Computed values

At the GGA-PBEsol level, a two-dimensional structure of Ti2N2FBr (+1.5% biaxial strain in its plane) (remark: without LO-TO splitting) shows a top zone-centre optical mode of 628 cm^-1.
At the PET-OMat-S (machine-learned potential) level, Li2Co3TaO8 (lithium cobalt tantalum oxide) (space group R-3m) (remark: without LO-TO splitting) shows a top zone-centre optical mode of 703 cm^-1.
According to GGA-PBEsol, Li2MgZrO4 (lithium magnesium zirconium oxide) (space group I-4m2) (remark: without LO-TO splitting) has a top zone-centre optical mode of 539 cm^-1.
According to PBE+D2, LiBr (lithium bromide) (space group P6_3/mmc) (remark: without LO-TO splitting) has a top zone-centre optical mode of 463 cm^-1. Experimentally, LiBr (Fm-3m) has a highest zone-centre phonon of 171 cm⁻¹ (film, 295 K, far-infrared transmission minimum).
According to PBE+D3(BJ), InSbSe2Te (space group R3m) (+2% biaxial strain in the (0001) plane) (remark: without LO-TO splitting) has a top zone-centre optical mode of 176 cm^-1.
According to MACE-MPA-0 (machine-learned potential), SnSiO4 (space group C2) (remark: without LO-TO splitting) has a top zone-centre optical mode of 1106 cm^-1.
At the GGA-PBEsol level, MgZnSe2 (magnesium zinc selenide) (space group P-4m2) (remark: without LO-TO splitting) shows a top zone-centre optical mode of 303 cm^-1.
At the GFN1-xTB (tight binding) level, SnSi5 (tin silicide) (space group I-4m2) (on the lattice of GeSi5) (remark: without LO-TO splitting) shows a top zone-centre optical mode of 497 cm^-1.
According to GGA-PBEsol, intermetallic MgW (space group Cmmm) (remark: without LO-TO splitting) has a top zone-centre optical mode of 292 cm^-1.
At the PET-OMat-S (machine-learned potential) level, intermetallic Ta2Mo3Co3 (space group Amm2) (remark: without LO-TO splitting) shows a top zone-centre optical mode of 246 cm^-1.
At the PBE+D3(BJ) level, Te-I (-4.5% uniaxial strain along [1-100], other dimensions held) (remark: without LO-TO splitting) shows a top zone-centre optical mode of 131 cm^-1. As measured, unstrained Te (P3221) has a highest zone-centre phonon of 142 cm⁻¹ (Raman).
At the PBE+D3 level, InGaTe2 (indium gallium telluride) (space group P-6m2) (remark: without LO-TO splitting) shows a top zone-centre optical mode of 275 cm^-1.
At the rev-vdW-DF2 level, Ag2PbSbI (space group P3m1) (on the lattice of Ag2PbAsI) (remark: without LO-TO splitting) shows a top zone-centre optical mode of 166 cm^-1.
According to PET-OMat-S (machine-learned potential), Ta3SbN4O4 (space group Cm) (remark: without LO-TO splitting) has a top zone-centre optical mode of 939 cm^-1.
According to PET-OMat-S (machine-learned potential), Ge3Sn3C2 (space group R3m) (remark: without LO-TO splitting) has a top zone-centre optical mode of 741 cm^-1.
According to GGA-PBE, SnGe2 (space group Pnnm) (remark: without LO-TO splitting) has a top zone-centre optical mode of 212 cm^-1.